Simulation summary

We ran r2SCAN+U ΔSCF, scaled to measurement on B₃LuO₉Sr₃ (space group Cmc2₁, orthorhombic) (remark: in a strongly distorted host) and found that its estimated position of the lowest-energy 4f–5d absorption of trivalent cerium is 3.19 eV.
When AlMn₂Te₄ (space group Fd3̄m, cubic) is calculated with r²SCAN, the B0 is 52 GPa.
When HS₂Sc (space group R3m, rhombohedral) is calculated with r²SCAN, the magnetic moment is 0.00 Bohr magnetons per atom.
We ran r²SCAN on La₂O₄Ra (space group Pnma, orthorhombic) and found that its volume per atom is 18.5 Å^3/atom.
We ran HSE on Ag₃Ge₂NaO₆ (space group P1, triclinic) and found that its calculated band-gap energy is 1.78 eV.
When CaO₆Pt₃ (space group Cmmm, orthorhombic) is calculated with r²SCAN, the crystal density is 10.09 g/cm^3, the ΔE vs. competing phases is -37 meV per atom and the cohesion energy is 4.86 eV atom⁻¹.
As measured, AgCuO2 (R-3m) has a volume of 12.39 Å³/atom (diffraction). We ran r²SCAN on AgCuO2 (space group P63/mmc) (no spin) and found that its volume per atom is 11.7 Å^3/atom.
We ran r2SCAN+rVV10 on Sb₂Te₃Zn₄ (space group I4₁/amd, tetragonal) and found that its formation enthalpy is -0.36 eV atom⁻¹.
When C₃Hf₄Sn₂ (space group P3̄m1, trigonal) is calculated with r²SCAN, the volume per atom is 16.0 Å^3/atom.
When LiNiSi (space group P4/nmm, tetragonal) is calculated with r²SCAN, the magnetic moment is 0.00 Bohr magnetons per atom.
When O₄SeZn (space group I4̄, tetragonal) is calculated with r²SCAN, the EST (hole) is 0.75 eV and the self-trapped hole (STH) level above Ev is 2.22 eV.
When Y7In3N2 (space group Cmmm) is calculated with r²SCAN, the volume per atom is 23.2 Å^3/atom.